First-principles data

Within DFT (r2SCAN), a (100) slab of orthorhombic MgAlB₄ (magnesium aluminum boride) (Immm) (film thickness 6.1 Å) is found to have a density of states within about 0.2 eV of the Fermi level of 0.265 states/eV per atom.
A (010) slab of monoclinic PdNiGe₂ (palladium nickel germanide) (P2₁/m) (film thickness 3.5 Å) was studied in DFT-PBEsol (remark: doubtful), where its density of states within about 0.2 eV of the Fermi level equals 0.644 states/eV per atom.
Within DFT-PBEsol, hexagonal Rh-Cu compound RhCu (P6̄m2) is found to have a density of states within about 0.2 eV of the Fermi level of 1.402 states/eV per atom and a mean Fermi velocity of 2.814 10⁵ m/s.
A (010) slab of orthorhombic FeB₄ (iron tetraboride) (Pnnm) (film thickness 10.5 Å) was studied in DFT-PBEsol (remark: doubtful), where its density of states within about 0.2 eV of the Fermi level equals 0.256 states/eV per atom.
Within DFT (r2SCAN), a (001) slab of bcc iron (Im3̄m) (film thickness 8.5 Å) is found to have a density of states within about 0.2 eV of the Fermi level of 0.580 states/eV per atom, a spin polarisation near the Fermi level of -56.94 % and a largest spin moment on one atom of 3.155 μB.
Within DFT (r2SCAN), a (101) slab of tetragonal LaRu₂P₂ (lanthanum ruthenium phosphide) (I4/mmm) (film thickness 11.3 Å) is found to have a density of states within about 0.2 eV of the Fermi level of 0.623 states/eV per atom.
A (0001) slab of Ni (nickel) (ca. 8 Å thick) was studied in DFT (LDA), where its density of states within about 0.2 eV of the Fermi level equals 1.937 states/eV per atom, its spin polarisation near the Fermi level equals -81.71 % and its largest spin moment on one atom equals 0.684 μB.
Within DFT (r2SCAN), monoclinic Pt-Ni compound Pt₃Ni₄ (C2/m) is found to have a density of states within about 0.2 eV of the Fermi level of 0.994 states/eV per atom, a spin polarisation near the Fermi level of -66.08 % and a largest spin moment on one atom of 0.932 μB.
tetragonal AuO₂ (gold dioxide) (I4₁/amd) was studied in DFT (r2SCAN), where its density of states within about 0.2 eV of the Fermi level equals 0.313 states/eV per atom.
tetragonal LiCoAs (lithium cobalt arsenide) (P4/nmm) was studied in DFT-PBE, where its density of states within about 0.2 eV of the Fermi level equals 0.776 states/eV per atom.
Within DFT (LDA), a (112̄0) slab of rhombohedral Ag (silver) (R3̄m) (film thickness 7.1 Å) is found to have a density of states within about 0.2 eV of the Fermi level of 0.273 states/eV per atom.
Within DFT-PBEsol, the (001) surface of WGe2 (I4/mmm) (12.3 Å film) is found to have a density of states within about 0.2 eV of the Fermi level of 0.699 states/eV per atom.
Within PBEsol+D3(BJ), a 2D sheet of monoclinic CuBr₂ (copper(II) bromide) (C2/m) (number of layers: 3) is found to have a density of states within about 0.2 eV of the Fermi level of 0.712 states/eV per atom.
A (010) slab of orthorhombic ordered NiSi₀.₅Ge₀.₅ (Pmc2₁) (film thickness 17.3 Å) was studied in DFT (r2SCAN), where its density of states within about 0.2 eV of the Fermi level equals 0.418 states/eV per atom.
A (100) slab of orthorhombic CoAuSi₂ (cobalt gold silicide) (Pmn2₁) (film thickness 3.5 Å) was studied in DFT-PBE, where its density of states within about 0.2 eV of the Fermi level equals 0.391 states/eV per atom.
TiNbO4 (I-4m2) was studied in DFT-PBE, where its density of states within about 0.2 eV of the Fermi level equals 0.588 states/eV per atom, its spin polarisation near the Fermi level equals 73.48 % and its largest spin moment on one atom equals 0.460 μB.
Within DFT-PBE, trigonal Ni-Co-Pd compound NiCoPd (P3m1) is found to have a density of states within about 0.2 eV of the Fermi level of 1.244 states/eV per atom, a mean Fermi velocity of 2.954 10⁵ m/s, a spin polarisation near the Fermi level of -72.51 % and a largest spin moment on one atom of 1.946 μB.
Within DFT-PBE, a (001) slab of orthorhombic TiRuSi (titanium ruthenium silicide) (Pnma) (film thickness 3.6 Å) is found to have a density of states within about 0.2 eV of the Fermi level of 1.030 states/eV per atom.
The (100) surface of PtNi2 (Immm) (5.3 Å film) was studied in vdW-DF-C09, where its density of states within about 0.2 eV of the Fermi level equals 1.942 states/eV per atom, its spin polarisation near the Fermi level equals -75.38 % and its largest spin moment on one atom equals 0.853 μB.
The (010) surface of InGaSb2 (Cm) (11.4 Å film) was studied in DFT (LDA) (remark: doubtful), where its density of states within about 0.2 eV of the Fermi level equals 0.424 states/eV per atom.
Within DFT-PBEsol, a (100) slab of orthorhombic CoCuO₄ (cobalt copper oxide) (Cmmm) (film thickness 6.0 Å) is found to have a density of states within about 0.2 eV of the Fermi level of 0.781 states/eV per atom and a largest spin moment on one atom of 0.814 μB.
Within DFT-PBE, the (11-20) surface of TaCu (R-3m) (8.4 Å film) is found to have a density of states within about 0.2 eV of the Fermi level of 0.906 states/eV per atom.
Within PBE+D3(BJ), a sheet of 1T-TaS2 (P-3m1) (3 layers) is found to have a density of states within about 0.2 eV of the Fermi level of 0.483 states/eV per atom.
L10 PtFe (P4/mmm) was studied in DFT (LDA), where its density of states within about 0.2 eV of the Fermi level equals 0.736 states/eV per atom, its mean Fermi velocity equals 4.573 10⁵ m/s, its spin polarisation near the Fermi level equals -23.73 % and its largest spin moment on one atom equals 2.738 μB. Experiment gives it an ordered moment of 2.8 μB (for Fe, by neutron diffraction, on a bulk sample).
Within DFT-PBEsol, a (112̄0) slab of rhombohedral TiNiSi₄ (titanium nickel silicide) (R3̄m) (film thickness 7.3 Å) is found to have a density of states within about 0.2 eV of the Fermi level of 0.486 states/eV per atom.
Within DFT-PBEsol, a (110) slab of tetragonal Mn₂CdSi (manganese cadmium silicide) (P4/mmm) (film thickness 7.7 Å) is found to have a density of states within about 0.2 eV of the Fermi level of 0.733 states/eV per atom, a spin polarisation near the Fermi level of -17.16 % and a largest spin moment on one atom of 2.698 μB.
The (11-20) surface of NiTeSe (P3m1) (5.5 Å film) was studied in DFT-PBEsol, where its density of states within about 0.2 eV of the Fermi level equals 0.696 states/eV per atom.
Within vdW-DF-cx, a (101̄0) slab of trigonal Pt-Al compound Pt₂Al₃ (P3̄m1) (film thickness 10.9 Å) is found to have a density of states within about 0.2 eV of the Fermi level of 0.287 states/eV per atom.
Within DFT-PBEsol, a (100) slab of tetragonal Al-Cd compound Al₂Cd (I4/mmm) (film thickness 9.1 Å) is found to have a density of states within about 0.2 eV of the Fermi level of 0.372 states/eV per atom.
Within DFT-PBEsol, the (001) surface of W2Ag (Fmmm) (13.9 Å film) is found to have a density of states within about 0.2 eV of the Fermi level of 0.816 states/eV per atom.
Within DFT (r2SCAN), the (010) surface of ZrTiSi2 (Pmn21) (13.5 Å film) is found to have a density of states within about 0.2 eV of the Fermi level of 0.485 states/eV per atom.
Within DFT-PBEsol, the (100) surface of TaWO4 (Cmmm) (10.5 Å film) is found to have a density of states within about 0.2 eV of the Fermi level of 0.432 states/eV per atom.